DFT results

Ag4PbZn7In4Te16 in I-4 by HSEsol => net moment 0.00 μB/atom
LiPt<sub>7</sub> in Fm-3m, #225, compare: mixture by LDA against the same mixture relaxed again => energy in LDA above the mixture of its competing phases -37 meV per atom
Ba2ZnSi2O7 in C2/c by r2SCAN => shear modulus 36 GPa, Young's modulus 95 GPa
Ca2Al2SiO7 in P-421m by r2SCAN => calculated band gap 5.08 eV; vs measured: optical gap = 5.74 eV (tetragonal, powder, host absorption edge, undoped, diffuse reflectance)
BaAl<sub>2</sub>Se<sub>4</sub> in Cccm, #66 by r2SCAN => bulk modulus 31 GPa
Ba<sub>6</sub>Ga<sub>5</sub>N in R-3c, #167, (10-14) face by r2SCAN => work function 2.26 eV
SnGe<sub>4</sub>O<sub>9</sub> in C2, #5 by r2SCAN => volume 12.8 Å³/atom
As4Se3 in Pnma, As on Se's site by r²SCAN+rVV10, against HSE06's band edges => defect's donor level, below the conduction-band bottom 1.85 eV, defect's acceptor level, above the valence-band top 1.10 eV, defect's deepest level, from the nearer band edge 0.94 eV
Ba<sub>2</sub>MgSn<sub>6</sub> in P-3m1, #164, (20-21) face by r2SCAN => adsorption energy of whole NH3 in r2SCAN -0.69 eV
LiVO<sub>3</sub> in P2<sub>1</sub>/c, #14, (011) face by r²SCAN+rVV10 => ionization energy 8.54 eV
Fe<sub>5</sub>B<sub>2</sub> in Cmmm, #65, double counting: fixed, kelvin: 600 by r²SCAN+DMFT at 600 K with a fixed double counting => magnetic ions' share of the states at the poorer edge of the gap by DMFT, taken as 0 if there is no gap or a wide band sets it 0.00 %
rock-salt VN in Fm-3m, no spin by r2SCAN => energy of formation -1.15 eV/atom; vs measured: VN (B1, Fm-3m): formation enthalpy = -217.3 kJ/mol
CaAl<sub>4</sub>O<sub>7</sub> in C2/c, #15 by HSE06 => least vertical distance from the electrons' band to the next, near its edge, in HSE06, up to 5 eV 2.49 eV
Mn2Ir in Cmmm, (131) surface by r2SCAN => work function 4.75 eV
Co<sub>4</sub>Ir<sub>5</sub> in Immm, #71, (011) face by r2SCAN => adsorption energy of H by r2SCAN -0.607 eV
Cd<sub>4</sub>Te<sub>3</sub>Se in P-43m, #215, substitutional bismuth on the selenium site by the study of a defect (r²SCAN+rVV10, against HSE06's band edges, with one trapped carrier's self-interaction removed) => defect's formation energy in mid-gap, under the growth that favours it 1.03 eV
HfTa<sub>2</sub>Si<sub>6</sub> in C222, #21, (201) face by r2SCAN => work function 4.26 eV
BaZn(SeO3)2 in P21/c by r²SCAN+rVV10 => shear modulus 20 GPa, Young's modulus 50 GPa
Na<sub>2</sub>MnCr<sub>2</sub>O<sub>6</sub> in C2/m, #12, (001) face by r²SCAN+U => surface energy 0.77 J/m2
RbGaTe<sub>2</sub> in I4/mcm, #140 by HSE06 => calculated band gap 1.54 eV
Cd2Ga2Se5 in P21 by r²SCAN+rVV10 => volume 25.7 Å³/atom
orthorhombic SnS in Pnma, #62 by rev-vdW-DF2 => net moment 0.00 μB/atom
MnPtSb in F-43m, #216, (111) face by r2SCAN => surface energy 1.11 J/m2
GeO<sub>2</sub> in Ibam, #72 by r2SCAN => volume 15.5 Å³/atom; vs measured: GeO2 (P42/mnm): volume = 9.21 Å³/atom (diffraction)
Hg4CdSe5 in I-4m2 by the study of doping limits (r²SCAN+rVV10, against HSE06's band edges) => n-type doping limit below the conduction-band bottom -0.95 eV
Ho<sub>2</sub>TeS<sub>2</sub> in P-3m1, #164 by r2SCAN => bulk modulus 68 GPa
Ti<sub>5</sub>TaC<sub>5</sub> in C2/m, #12, hydrogen interstitial by r2SCAN => binding energy of one added H atom 0.75 eV, volume that one added H atom takes up -0.1 Å³, change of the cell's net moment with one H atom added 0.00 μB
NaCa<sub>3</sub>VN<sub>4</sub> in P-1, #2 by r2SCAN => volume 14.8 Å³/atom
Hf<sub>2</sub>Zr<sub>2</sub>Al<sub>3</sub> in P6/mmm, #191 by r2SCAN => density 7.57 g/cm³, energy above competing phases 26 meV/atom, cohesive energy 5.45 eV/atom, states at Fermi level 0.46 per eV per atom
Sb<sub>3</sub>AsTe<sub>3</sub> in R3m, #160 by r²SCAN+rVV10 => density 6.44 g/cm³, energy above competing phases 27 meV/atom, cohesive energy 2.78 eV/atom, states at Fermi level 0.04 per eV per atom
Au<sub>6</sub>InAl<sub>2</sub> in C2/c, #15 by r2SCAN => energy of formation -0.26 eV/atom
Ga<sub>2</sub>Ti<sub>5</sub>N<sub>3</sub> in R-3m, #166 by r2SCAN => energy of the cheapest swap of two unlike atoms 3.80 eV